Computed values

Task: estimate the hybrid DFT (HSE06) result for B3 N3 Sb1 (space group No. 143).
Answer: calculated E_g 1.44 eV

Task: estimate the DFT (r2SCAN) result for an Al1 Os4 Si3(01-12) slab (space group No. 146).
Answer: E_surf 2.54 J m⁻²

Task: estimate the AMSET without the carriers' screening of phonons (r2SCAN's bands fitted to HSE06's, with spin-orbit coupling) result for Zn11SiSb10 (space group P1) (temperature: 600, bands: hse06, carriers: holes, doping: 19).
Answer: Fröhlich scattering fraction for holes in the impurity-free crystal at 600 K 90 %, inverse hole lifetime due to polar phonons in the impurity-free crystal at 600 K 24.5 per ps, electrical conductivity σ computed with AMSET for 10¹⁹ cm⁻³ hole doping at 600 K 212 S/cm and AMSET-predicted Seebeck coefficient α at n_h = 10¹⁹ cm⁻³ and T = 600 K 320 uV/K

Task: estimate the HSE06+D3 result for ordered BeTe0.5Se0.5 (space group No. 122).
Answer: volume per atom 18.7 Å³ per atom

Q: What does hybrid DFT (HSE06) give for Cd1 La2 O9 Ti2 Zn1 (space group No. 14)?
A: The ΔH_f is -2.85 eV per atom.

Q: What does HSEsol give for C2 N4 Sr1 Zn1 (space group No. 68)?
A: The volume per atom is 12.5 Å³ per atom.

Q: What does r2SCAN+D4 give for 1T-silicon ditelluride?
A: The ΔH_f is 0.04 eV per atom.

Task: estimate the r2SCAN with the gap of HSE06, with independent particles result for SrCa6Pd3O12 (space group C2).
Answer: k (film, λ = 193 nm) 1.18 and n_film(193 nm) 2.25

Q: What does DFT (r2SCAN) give for Ba2C12HF (space group No. 187)?
A: The phonon contribution to the resistivity at room temperature along the best-conducting axis is 6.64 μΩ-cm.

Q: What does r2SCAN+rVV10 give for Ca3 S5 Sc2 (space group No. 12)?
A: The ΔH_f is -2.31 eV per atom.

Task: estimate the DFT (r2SCAN) result for Au1 O4 Sc1 Sr2 (space group No. 74).
Answer: mass per unit volume 5.97 g/cm³, formation energy with respect to competing phases 51 meV/atom and cohesive energy of the solid 5.53 eV per atom

Task: estimate the DFT (r2SCAN) result for F1 In1 Nb1 O2 (space group No. 123).
Answer: ΔH_f -2.17 eV per atom

Task: estimate the DFT (r2SCAN) result for SrZn2N2 (space group P-3m1).
Answer: ΔH_f -0.43 eV per atom

Task: estimate the DFT (r2SCAN) result for C4 U1 W4 (space group No. 87).
Answer: mass per unit volume 15.33 g/cm³, formation energy with respect to competing phases 83 meV/atom, cohesive energy of the solid 7.70 eV per atom and electronic density of states at the Fermi level N(E_F) 0.49 per eV per atom

Q: What does DFT (r2SCAN) give for a silicon monophosphide(60-1) slab (space group No. 12)?
A: The E_surf is 0.82 J m⁻².

Q: What does DFT (r2SCAN) give for Al3 Hg1 Ni2 (space group No. 166)?
A: The volume per atom is 15.2 Å³ per atom.

Q: What does DFT (r2SCAN) give for the (130) surface of Li3MgGeP3 (space group C2221)?
A: The E_surf is 0.53 J m⁻².

Experimentally, MgSiAs2 (I-42d) has a band gap of 1.83 eV.
Task: estimate the hybrid DFT (HSE06) result for magnesium silicon arsenide (space group No. 33).
Answer: calculated E_g 2.08 eV

Task: estimate the DFT (r2SCAN) result for C6 La1 Y2 (space group No. 12).
Answer: total magnetic moment per atom 0.00 μ_B/atom

Task: estimate the DFT (r2SCAN) result for ZrMoC2 (space group R3m) (temperature: 300).
Answer: four-phonon contribution to the total scattering rate of heat-carrying phonons at room temperature (BTE, r2SCAN) 2.0 %, phonon mean free path at which the normalized cumulative κ_L reaches 0.5 (BTE with r2SCAN, T = 300 K) 133.2 nm and lattice thermal conductivity enhancement on isotopic purification at room temperature (r2SCAN) 51.6 %

Q: What does DFT (r2SCAN) give for TlCuCd2Sb2Se4S2 (space group I-4)?
A: The ΔH_f is -0.48 eV per atom.

Q: What does DFT (PBEsol) give for a Ge1 Nb1 Si3 Ta1(110) slab (space group No. 99)?
A: The electron work function is 4.08 eV.

Q: What does DFT (r2SCAN) give for ZrNb3O6 (space group P6322)?
A: The total magnetic moment per atom is 0.00 μ_B/atom.

Q: What does DFT (r2SCAN) give for Sc3 Se4 (space group No. 65)?
A: The mass per unit volume is 4.70 g/cm³, the formation energy with respect to competing phases is -9 meV/atom, the cohesive energy of the solid is 5.13 eV per atom and the electronic density of states at the Fermi level N(E_F) is 0.29 per eV per atom.